Simulation summary

Q: What does r2SCAN give for BiRuO4 (No. 14)?
A: The calculated Eg is 0.5 eV.

Q: What does HSE06 give for Ba4BiTe2 (No. 141)?
A: The calculated Eg is 0.0 eV.

Q: What does r2SCAN+rVV10 give for RbBeCl3 (C2/m)?
A: The calculated Eg is 6.5 eV.

Task: estimate the HSE06 result for Cs3La3CeS8 (No. 166).
Answer: calculated Eg 2.5 eV

Task: estimate the r2SCAN result for Ba3SrMo4O16 (No. 1).
Answer: calculated Eg 4.4 eV

Q: What does r2SCAN+rVV10 give for CaIn2I2Br2 (C2/m)?
A: The calculated Eg is 2.8 eV.

As measured, CdSe (hexagonal, P63mc) has a band gap of 1.7 eV.
Task: estimate the HSE06 result for CdSe (No. 223).
Answer: calculated Eg 1.7 eV

Q: What does r2SCAN+rVV10 give for PbCu2(AsO4)(OH)3·2H2O (P21/c)?
A: The calculated Eg is 1.8 eV.

Task: estimate the HSE06 result for Ti(HPO4)2·H2O (P21/c).
Answer: calculated Eg 4.9 eV

Task: estimate the HSE06 result for AgBiBr4 (No. 10).
Answer: calculated Eg 2.4 eV

Task: estimate the HSE06 result for LaAu2GaSn (No. 129).
Answer: calculated Eg 0.0 eV

Q: What does HSE06 give for Zn2Ti2SnO7 (Cmcm)?
A: The calculated Eg is 3.5 eV.

Q: What does r2SCAN+rVV10 give for RbGaSnTe3 (No. 63)?
A: The calculated Eg is 0.0 eV.

Task: estimate the HSE06 result for CsK2TiF6 (No. 14).
Answer: calculated Eg 3.3 eV

As measured, HfO2 (monoclinic, P21/c) has a band gap of 5.8 eV.
Q: What does HSE06 give for HfO2 (No. 12)?
A: The calculated Eg is 6.2 eV.

Experiment gives CdSnP2 (I-42d) a band gap of 1.17 eV (chalcopyrite).
Q: What does HSE06 give for chalcopyrite CdSnP2 (No. 122)?
A: The calculated Eg is 1.2 eV.

In experiments on LiTaO3 (R3c), the optical gap is 4.64 eV (single crystal, optical absorption).
Q: What does HSE06 give for LiTaO3 (No. 12)?
A: The calculated Eg is 5.2 eV.

Q: What does r2SCAN+U give for Cs2NpI2Br4 (No. 139)?
A: The calculated Eg is 1.8 eV.

Q: What does r2SCAN give for Sc2Nb4Sn3C3 (No. 15)?
A: The calculated Eg is 0.0 eV.

Q: What does HSE06 give for Cu2MgSe2 (No. 166)?
A: The calculated Eg is 1.4 eV.

Task: estimate the HSE06 result for CaMg30VO32 (No. 123).
Answer: calculated Eg 3.2 eV

Task: estimate the HSE06 result for CaLaCrTaO6 (No. 7).
Answer: calculated Eg 2.9 eV

Task: estimate the HSE06 result for K4Cu2SbAs (Amm2).
Answer: calculated Eg 1.7 eV

Task: estimate the HSE06 result for MnPt3O6 (No. 65).
Answer: calculated Eg 1.3 eV

In experiments on CuIn5Te8 (alloy, I-42m), the band gap is 0.94 eV (UV-vis absorption).
Task: estimate the HSE06 result for CuIn5Te8 (No. 5).
Answer: calculated Eg 1.0 eV

Task: estimate the r2SCAN result for SrAu2Zn (No. 166).
Answer: calculated Eg 0.0 eV

Task: estimate the r2SCAN result for KEuPd4 (No. 216).
Answer: calculated Eg 0.0 eV

Task: estimate the HSE06 result for CaLa7Mn8O24 (Pm).
Answer: calculated Eg 0.0 eV

Task: estimate the r2SCAN+U+rVV10 result for Cs2MoI5Br (No. 107).
Answer: calculated Eg 0.0 eV

Q: What does r2SCAN give for Na3PaPu2N6 (No. 12)?
A: The calculated Eg is 0.1 eV.

Task: estimate the r2SCAN+U result for La2NiRhO6 (No. 12).
Answer: calculated Eg 0.0 eV

Task: estimate the r2SCAN result for Zr3Al2N (P4132).
Answer: calculated Eg 0.0 eV